Computed values

Compound; Symmetry; System; Method; Cell volume per atom [Å^3/atom]; measured
scheelite-type BaWO4; I41/a; started as I41/a; r2SCAN; 16.9; -
In2Si2O7; #12; -; AM05; 12.2; volume = 11.89 Å³/atom (300 K, diffraction)
CaPdAl6; P4/mmm; -; r2SCAN; 19.3; -
Ta3Cr; P4/mmm; -; MS1; 16.1; -
indium manganese magnesium fluoride In2MnMgF6; #225; -; PBEsol; 14.2; -
rubidium strontium cadmium chloride Rb2SrCdCl6; #225; -; PBEsol; 31.0; -
In2BiSbO8; #71; -; LDA; 12.6; -
indium aluminum phosphide In3Al2P5; #119; (001) in-plane biaxial strain of +1%; PET-OMat-S (machine-learned potential); 24.2; -
FeB; P-6m2; +1.5% biaxial strain in the (11-20) plane; PBEsol; 8.1; unstrained FeB (Pnma): volume = 8.23 Å³/atom (300 K, diffraction)
beryllium osmium silicide BeOsSi; #107; -; r2SCAN; 11.3; -
NbV3Au2; P-1; -; r2SCAN; 15.5; -
sodium iridium boride NaIr3B; #191; -; r2SCAN+SOC; 14.1; -
RhPd intermetallic; #164; -; LDA; 13.8; -
rubidium iron selenide RbFeSe2; #15; -; GAM; 32.1; -
Ti3FeRh2 intermetallic; #123; -; PBEsol; 13.8; -
Mg2SeTe; #160; -; r2SCAN+rVV10; 29.6; -